First-principles data

With HSE, we obtain for BaB2O4 (Imma) a theoretical minimum direct energy gap of 6.96 eV and a theoretical electronic band gap E_g with SOC included of 6.85 eV. As measured, BaB2O4 (R3c) has a band gap of 6.2 eV (direct).

With HSE, we obtain for Zn3Ta2O8 (C2/c) a theoretical minimum direct energy gap of 5.46 eV, a theoretical electronic band gap E_g with SOC included of 5.46 eV and a theoretical direct band gap with SOC of 5.46 eV. In experiments on it, the band gap is 4.5 eV (powder, UV-Vis diffuse reflectance).

Calculations on Hf3SiO8 (I-42m) with GW (G₀W₀@r²SCAN) yield a theoretical minimum direct energy gap of 7.16 eV, a VBM quasiparticle weight Z of 0.79, a quasiparticle renormalization factor Z at the CBM of 0.83, a theoretical electronic band gap E_g with SOC included of 6.91 eV and a theoretical direct band gap with SOC of 7.15 eV.

Calculations on RbK2PuF6 (P21/c) with r²SCAN+U yield a theoretical minimum direct energy gap of 2.20 eV and a theoretical electronic band gap E_g with SOC included of 1.74 eV.

Calculations on Rb2PaS3 (C2/m) with r²SCAN+rVV10 yield a theoretical minimum direct energy gap of 0.87 eV and a theoretical electronic band gap E_g with SOC included of 0.67 eV.

Calculations on In6AsO12 (R-3) with HSE yield a theoretical minimum direct energy gap of 0.45 eV.

Calculations on C26H24Cl6Ga2P2 (P-1) with r²SCAN+rVV10 yield a theoretical minimum direct energy gap of 4.13 eV.

Calculations on KFe2(PO4)2 (P21/c) with HSE yield a theoretical minimum direct energy gap of 1.74 eV.

With HSE, we obtain for Rb2TlHoF6 (I4/m) (remark: 4f levels left out) a theoretical minimum direct energy gap of 6.21 eV.

With HSE, we obtain for TlAg2TcCl8 (P-1) a theoretical minimum direct energy gap of 0.85 eV.

With r²SCAN+rVV10, we obtain for C9H15ClN2O3 (P21) a theoretical minimum direct energy gap of 3.82 eV.

Calculations on NaSr2SbO (P4/mmm) with HSE yield a theoretical minimum direct energy gap of 0.99 eV, a theoretical electronic band gap E_g with SOC included of 0.87 eV and a theoretical direct band gap with SOC of 0.87 eV.

With r²SCAN+rVV10, we obtain for C16H10F8I2O3S (P-1) a theoretical minimum direct energy gap of 3.43 eV and a theoretical electronic band gap E_g with SOC included of 3.31 eV.

With r²SCAN+rVV10, we obtain for Ac2MgN2I2 (I4/mmm) a theoretical minimum direct energy gap of 1.40 eV and a theoretical electronic band gap E_g with SOC included of 0.86 eV.

With HSE, we obtain for BiMoO4Cl (C2/m) a theoretical minimum direct energy gap of 4.36 eV, a theoretical electronic band gap E_g with SOC included of 3.82 eV and a theoretical direct band gap with SOC of 3.86 eV.

With HSE, we obtain for MgMnSe2 (P4/mmm) a theoretical minimum direct energy gap of 2.81 eV.

Calculations on Cs2KCrBr6 (Fm-3m) with HSE yield a theoretical minimum direct energy gap of 3.22 eV.

With HSE, we obtain for SnN2I2 (C2/m) a theoretical minimum direct energy gap of 2.99 eV, a theoretical electronic band gap E_g with SOC included of 2.52 eV and a theoretical direct band gap with SOC of 2.75 eV.

Calculations on Ba2Mg(OH)6 (P21/c) with HSE yield a theoretical minimum direct energy gap of 6.48 eV and a theoretical electronic band gap E_g with SOC included of 6.47 eV.

Calculations on RbIrF6 (P-1) with HSE yield a theoretical minimum direct energy gap of 2.01 eV.

Calculations on AgAsS2 (P21) with HSE yield a theoretical minimum direct energy gap of 1.96 eV and a theoretical electronic band gap E_g with SOC included of 1.71 eV. When AgAsS2 (C2/c) is measured, the band gap is 1.95 eV (powder, diffuse reflectance absorption edge). When AgAsS2 (phase not stated) is measured, the smallest direct gap is 2.14 eV (293 K, photoconductivity spectral maximum).

Calculations on melilite-type Ba2CuGe2O7 with HSE yield a theoretical minimum direct energy gap of 3.98 eV.

With r²SCAN+U, we obtain for AgCuSbO4 (Imma) a theoretical minimum direct energy gap of 0.76 eV and a theoretical electronic band gap E_g with SOC included of 0.64 eV.

Calculations on FrTbCdSe3 (Cmcm) with HSE (remark: 4f levels left out) yield a theoretical minimum direct energy gap of 2.95 eV, a theoretical electronic band gap E_g with SOC included of 2.82 eV and a theoretical direct band gap with SOC of 2.82 eV.